Simulation summary

With DFT-PBEsol, we obtain for a Cu_Cr center in BCrF6In in P1, No. 1 (1 out of 4) a computed widest gap near the Fermi level of 0.773 eV and a computed gap between filled and empty levels of 0.000 eV.
Calculations on a Zn_Ga center (next to 1 In, 2 S and 1 Se) in a sheet of Ga3In3SSe5 (1 out of 9) with DFT-r2SCAN yield a computed widest gap near the Fermi level of 1.377 eV and a computed gap between filled and empty levels of 0.429 eV.
Calculations on a K_Cs center (8-fold site) in CdCs3H5 in I4/mcm, No. 140 (1 out of 24) with DFT-r2SCAN yield a computed widest gap near the Fermi level of 3.055 eV and a computed gap between filled and empty levels of 3.055 eV.
Calculations on a Pb_Sn center in Ge3Si2Sn in Cc, No. 9 (1 out of 6) with DFT-HSE06 yield a computed widest gap near the Fermi level of 0.887 eV and a computed gap between filled and empty levels of 0.887 eV.
With DFT-PBEsol, we obtain for a Ge_Ga center in Al4AsGa2Sb5 in Pmm2, No. 25 (1 out of 8) a computed widest gap near the Fermi level of 0.272 eV and a computed gap between filled and empty levels of 0.000 eV.
Calculations on a N_O center (site 3 of 7) in potassium dimolybdate in P-1, No. 2 (1 out of 28) with DFT-HSE06 yield a computed widest gap near the Fermi level of 2.618 eV, a computed gap between filled and empty levels of 2.618 eV, a net spin moment of the cell of 1 μB and a largest spin moment on one atom of 0.654 μB.
Calculations on an In_Pb center in CdCsKPb in Ama2, No. 40 (1 out of 8) with DFT-HSE06 (remark: doubtful) yield a computed widest gap near the Fermi level of 0.396 eV and a computed gap between filled and empty levels of 0.396 eV.
Calculations on a neutral Cd vacancy in Mg3CdSe4 in P-43m (32-atom cell) with DFT-HSE06 yield a computed widest gap near the Fermi level of 2.406 eV, a computed gap between filled and empty levels of 0.000 eV, a net spin moment of the cell of 2 μB and a largest spin moment on one atom of 0.301 μB.
With DFT-HSE06, we obtain for an Al_Zn center (site 5 of 5) in Mg3S7SeZn5 in P3m1, No. 156 (1 out of 15) a computed widest gap near the Fermi level of 2.478 eV and a computed gap between filled and empty levels of 0.000 eV.
Calculations on Ru substituting for Sn in rock-salt SnTe in Fm-3m (1 in 16) with HISS yield a computed widest gap near the Fermi level of 0.299 eV and a computed gap between filled and empty levels of 0.299 eV. Experiment gives undoped SnTe (NaCl type, Fm-3m) a band gap of 0.18 eV (300 K).
Calculations on an Ag_K⁰ center in AgCoH6K2 in P-3m1, No. 164 (30 atoms per supercell) with DFT-HSE06 yield a computed widest gap near the Fermi level of 3.098 eV and a computed gap between filled and empty levels of 3.098 eV.
Calculations on a neutral Ac-on-Sc antisite in AcScO3 in Imma (30-atom cell) with r2SCANh yield a computed widest gap near the Fermi level of 5.090 eV and a computed gap between filled and empty levels of 5.090 eV.
Calculations on Pb substituting for Bi in CsBiO2 in C2/c (1 in 8) with DFT-HSE06 yield a computed widest gap near the Fermi level of 2.012 eV, a computed gap between filled and empty levels of 1.325 eV, a net spin moment of the cell of 1 μB and a largest spin moment on one atom of 0.185 μB.
Calculations on a Zn_In center (site 1 of 2) in HgIn2Se2Te2 in C2, No. 5 (1 out of 10) with DFT-HSE06 yield a computed widest gap near the Fermi level of 1.184 eV and a computed gap between filled and empty levels of 0.000 eV.
Calculations on Ag5InF8 in I-4 with DFT-r2SCAN yield a computed widest gap near the Fermi level of 0.564 eV and a computed gap between filled and empty levels of 0.564 eV.
With r2SCAN+rVV10+SOC, we obtain for Bi2Ge3O9 in P63/m, No. 176 a computed widest gap near the Fermi level of 3.545 eV and a computed gap between filled and empty levels of 3.545 eV.
With DFT-HSE06, we obtain for Bi substituting for Te (next to 1 Au and 2 Sb) in BaAuSbTe3 in P21/m (1 in 12) (remark: doubtful) a computed widest gap near the Fermi level of 0.583 eV.
Calculations on a V_In⁰ center (site 2 of 6) in Al2As3In6P5 in P1, No. 1 (32 atoms per supercell) with DFT-r2SCAN (remark: doubtful: the moment doesn't fit the electron count, so bands are partly filled on this k-mesh) yield a computed widest gap near the Fermi level of 0.341 eV and a computed gap between filled and empty levels of 0.000 eV.
With DFT-HSE06, we obtain for P substituting for O (3-fold site) in M-type LuTaO4 in C2/c (1 in 16) a computed widest gap near the Fermi level of 1.524 eV, a computed gap between filled and empty levels of 1.524 eV, a net spin moment of the cell of 1 μB and a largest spin moment on one atom of 0.448 μB.
With DFT-PBEsol, we obtain for a V_Sn⁰ center in BaCs2Sn2Te4 in C2/m, No. 12 (27 atoms per supercell) a computed widest gap near the Fermi level of 0.946 eV and a computed gap between filled and empty levels of 0.000 eV.
With rVV10, we obtain for Be substituting for Si in orthorhombic SiSe2 in Ibam (1 in 12) a computed widest gap near the Fermi level of 1.206 eV and a computed gap between filled and empty levels of 0.000 eV. When undoped SiSe2 (phase not stated) is measured, the band gap is 2.4 eV.
Calculations on a V_O⁰ center (6-fold site) in Na2NiO2 in Cmc21, No. 36 (30 atoms per supercell) with HSEsol yield a computed widest gap near the Fermi level of 2.478 eV and a computed gap between filled and empty levels of 2.478 eV.
Calculations on Si substituting for Sb (site 2 of 2) in Ga2Al3P3Sb2 in Cm (1 in 6) with DFT-HSE06 yield a computed widest gap near the Fermi level of 0.958 eV and a computed gap between filled and empty levels of 0.000 eV.
Calculations on MgZn6Te7 in R3m with optB86b-vdW yield a computed widest gap near the Fermi level of 1.179 eV and a computed gap between filled and empty levels of 1.179 eV.
Calculations on a neutral Mg-on-Hf antisite in MgHfO3 in R-3 (70-atom cell) with optB88-vdW yield a computed widest gap near the Fermi level of 4.790 eV and a computed gap between filled and empty levels of 0.000 eV.
Calculations on a N_O center (next to 1 Mo) in Co2H3Mo2NaO10 in C2/m, No. 12 (1 out of 20) with DFT-HSE06 yield a computed widest gap near the Fermi level of 2.128 eV, a computed gap between filled and empty levels of 2.128 eV, a net spin moment of the cell of 13 μB and a largest spin moment on one atom of 2.936 μB.
Calculations on Li substituting for Pt in Ba3PtO4 in I4/mmm (1 in 4) with PBEsol+U yield a computed widest gap near the Fermi level of 1.783 eV and a computed gap between filled and empty levels of 0.000 eV.
Calculations on a neutral S vacancy (next to 3 Cd and 1 Zn) in CdZn3S2Te2 in P3m1 (32-atom cell) with DFT-HSE06 yield a computed widest gap near the Fermi level of 1.121 eV and a computed gap between filled and empty levels of 1.121 eV.
With DFT-HSE06, we obtain for FePTe in P21/c a computed widest gap near the Fermi level of 1.876 eV and a computed gap between filled and empty levels of 1.876 eV.
With DFT-HSE06, we obtain for a neutral O vacancy (next to 1 Os) in Ca2OsInO6 in P21/c (40-atom cell) (remark: not the ground state) a computed widest gap near the Fermi level of 1.764 eV, a computed gap between filled and empty levels of 1.764 eV, a net spin moment of the cell of 12 μB and a largest spin moment on one atom of 1.700 μB.
Calculations on Ba3Y4O9 in R3 with SCAN+rVV10 yield a computed widest gap near the Fermi level of 3.875 eV and a computed gap between filled and empty levels of 3.875 eV. As measured, it has a band gap of 5.59 eV (powder, diffuse reflectance).
Calculations on a Si_N center (next to 1 Al, 2 Ga and 1 In) in AlGaInN3 in Cc, No. 9 (4.17% Si-doped) with DFT-PBEsol (remark: doubtful) yield a computed widest gap near the Fermi level of 0.474 eV.